Computed values

crystal	symmetry	system	theory	remark	result	experiment
lead scandium tantalum sulfide Pb2ScTaS6	Pmma	-	DFT (PBE)	-	energy relative to the C2/m ordering 12.55 meV/atom; direction-averaged hole mass m_h (harmonic mean) 0.891 m_e	-
zirconium titanium vanadium nitride ZrTi2V2N5	Immm	biaxial ε_∥ = -0.5%, (001) plane	DFT (PBE)	-	density of states N(E) averaged over approximately E_F ± 0.2 eV 0.605 states/eV per atom; total energy per atom referenced to zero strain 0.855 meV/atom; mean in-plane stress (negative in compression) -2.734 GPa	-
yttrium rhenium osmium silicide YReOs2Si2	Cmmm	at 4.5 gigapascals	DFT (PBE)	-	atomic volume 16.2 A^3/atom	-
titanium vanadium phosphide TiVP2	Imm2	biaxial ε_∥ = +1.6%, (010) plane	DFT (PBEsol)	doubtful: the smearing may have much effect on the result	net magnetization 0.00 μB/atom	-
KLaFeTaO6	F-43m	-	DFT (r2SCAN)	-	maximum spin magnetic moment on a single atom 4.138 μB	-
NaBiS2	I41/amd	+2.4% uniaxial strain along [100]	PBE+D3(BJ)	-	computed E_g^dir 0.847 eV	NaBiS2 (alloy, Fm-3m): band gap 1.4 eV (nanostructure, optical absorption)
tungsten phosphide WP	P-6m2	uniaxial strain ∥ [11-20]: +2%	DFT (PBE)	-	density of states N(E) averaged over approximately E_F ± 0.2 eV 0.422 states/eV per atom; average Fermi velocity 6.299 10⁵ m/s; total energy per atom referenced to zero strain 4.785 meV/atom; uniaxial normal stress (compression negative) 5.253 GPa	-
Ca5Ge3H	I4/mcm	shear strain of +4.5% between the [100] and [001] directions	DFT (PBE)	-	total energy per atom referenced to zero strain 4.538 meV/atom; shear stress τ 1.389 GPa	-
GaScSe2Te	R3m	-	DFT (LDA)	doubtful: it includes the strain energy of another functional's geometry	formation energy from the elements -0.98 eV per atom	-
PbCdSbCl	P3m1	-	DFT (LDA)	-	density of states N(E) averaged over approximately E_F ± 0.2 eV 0.357 states/eV per atom	-
Ti2Hf4SiGeO16	P-4m2	-	MACE-MPA-0+D3(BJ) (machine-learned potential)	without LO-TO splitting	highest optical phonon frequency at Γ 967 cm^-1	-
Ge7Si	Amm2	+6.75% shear strain between [001] and [100]	DFT (r2SCAN)	-	lowest optical phonon frequency at Γ (imaginary shown as negative) 62.62 cm^-1	-
strontium titanium tin oxide Sr3Ti2SnO9	P4/mmm	uniaxial strain ∥ [001]: -2.4%	PBE0	-	computed E_g^dir 4.455 eV	-
intermetallic Ti2Ta2Ru5Al	Amm2	uniaxial strain ∥ [001]: +2%	DFT (PBEsol)	doubtful	density of states N(E) averaged over approximately E_F ± 0.2 eV 0.358 states/eV per atom	-
platinum palladium germanide PtPdGe2	P2_1/m	-	DFT (PBEsol)	-	cell length a 5.732 Å; lattice constant b 3.645 Å; unit-cell edge length c 6.133 Å; volumetric mass density 11.58 g cm⁻³; average nearest-neighbor distance 2.487 Å; conventional unit-cell parameter β 90.12 deg	-
CuPt-ordered In0.5Ga0.5Sb	-	-	PET-OMat-S (machine-learned potential)	without LO-TO splitting	highest optical phonon frequency at Γ 193 cm^-1	-
Si5C7	Amm2	at 1.5 gigapascals	rev-vdW-DF2	-	cell length a 6.528 Å; lattice constant b 2.826 Å; unit-cell edge length c 16.36 Å; volumetric mass density 2.470 g cm⁻³; average nearest-neighbor distance 1.667 Å; smallest first-neighbour distance of carbon 1.437 Å	-
TiSSe	-	sheet, on the lattice of SnSSe	DFT (r2SCAN)	doubtful	valence band maximum below the vacuum level 6.11 eV	-
iron nickel phosphide FeNiP	P-62m	-	DFT (PBEsol)	-	atomic volume 10.6 A^3/atom	-
ordered Hg0.5Zn0.5Se	P3m1	-	LAK	-	m_e* 0.05 m_e	-
GeZr2O6	C2	-	DFT (PBE)	doubtful	direction-averaged hole mass m_h (harmonic mean) 3.556 m_e	-
AlB2-type TiB2	P6/mmm	-	DFT (PBEsol)	-	volumetric mass density 4.589 g cm⁻³; average nearest-neighbor distance 1.949 Å; cell length a 3.019 Å; unit-cell edge length c 3.186 Å; average nearest-neighbor distance at the 12-coordinate Ti site 2.361 Å	density 4.5 g/cm³ (hexagonal, hP3), a = 3.028, c = 3.228 Å
scandium yttrium oxide ScYO3	R3c	uniaxial strain ∥ [0001]: -0.75%	mBJ	doubtful	direction-averaged hole mass m_h (harmonic mean) 2.259 m_e	-
3R-WS2	R3m	(0001)-plane biaxial strain: -3.6%, cell clamped out of plane	GFN1-xTB (tight binding)	-	computed E_g^dir 2.427 eV	unstrained WS2 (3R, R3m): smallest direct gap 2.06 eV (77 K, A exciton transition energy, exciton binding not added)